Calculated properties

Compound & Space group & Case & Method & Remark & Result & experiment \\
\hline
GdNi$_{4}$Si & Cmmm & - & DFT (r2SCAN) & - & bulk modulus K 166 GPa & - \\
chalcopyrite CuGaSe2 & I-42d & - & HSE06, with r²SCAN's spin-orbit correction & - & computed band-gap energy (E$_{g}$) in the PV cell 1.34 eV & band gap = 1.6 eV \\
Mn$_{3}$Pt$_{5}$(110) & Cmmm & - & DFT (r2SCAN) & - & WF 4.4 eV & - \\
Ge$_{2}$TeS & P2$_{1}$/m & - & r²SCAN+rVV10 & - & ΔE$_{f}$ -0.1 eV atom⁻¹ & - \\
TaWO$_{5}$ & P$\bar{1}$ & - & evGW0 & - & computed VBM–CBM gap 1.4 eV & - \\
rock-salt TiN & - & compare: elements & DFT (LDA) & - & LDA equilibrium volume 9.07 Å3/atom; energy of formation ΔE$_{f}$ (DFT-LDA) -2.147 eV atom⁻¹ & volume = 9.49 Å³/atom (diffraction), formation enthalpy = -336.8 kJ/mol (NaCl type, 298 K) \\
CdAsP & C2 & (111) surface & r²SCAN+rVV10 & may be polar & γ$_{surf}$ 0.7 J/m^2 & - \\
LiClO4 & Pnma & - & DFT (r2SCAN) & - & total magnetic moment per atom 0.0 μB per atom & - \\